First-principles data

According to r2SCAN+rVV10, Ag₁₇Te₂ (space group No. 2) has a formation enthalpy of 0.00 eV per atom.
According to HSE, TiRuTe (space group F-43m) has a theoretical smallest direct gap of 1.96 eV.
According to r²SCAN, Ca₂Hf₂Ge₂O (space group No. 139) has a density ρ of 6.78 g cm⁻³, a decomposition energy ΔE_d (compound minus competing phases) of 139 meV atom⁻¹, a cohesive energy of 5.25 eV per atom and a total DOS at the Fermi energy of 0.43 per eV per atom.
At the r²SCAN level, CsOsO₃ (space group No. 187) shows a volume of 18.4 Å3/atom.
At the r²SCAN level, Rb2LiGdCl6 (space group Fm-3m) shows a theoretical band gap of 4.25 eV.
At the GGA-PBE level, cementite-type Pd₃Si shows a net magnetic moment μ of 0.00 μB per atom.
At the r2SCAN+U level, Cs₂CrI₂Cl₄ (space group No. 139) shows a volume of 33.4 Å3/atom.
At the r2SCAN+U level, SrLaFe₂O₆ (space group No. 150) shows a density ρ of 6.11 g cm⁻³, a decomposition energy ΔE_d (compound minus competing phases) of 6 meV atom⁻¹ and a total DOS at the Fermi energy of 0.10 per eV per atom.
At the r²SCAN level, LaRhIn₂ (space group No. 63) shows a net magnetic moment μ of 0.00 μB per atom.
At the HSE level, Li2BaW2O8 (space group P-3) shows a theoretical smallest direct gap of 6.76 eV.
At the r²SCAN level, Mg(ClO₄)₂ (space group No. 14) shows a volume of 13.5 Å3/atom. In the lab, Mg(ClO4)2 (P21/c) shows a volume of 12.82 Å³/atom (296 K, diffraction).
According to r2SCAN+D3, H₆P₃O₅Cl₃ (space group No. 1) has a net magnetic moment μ of 0.00 μB per atom.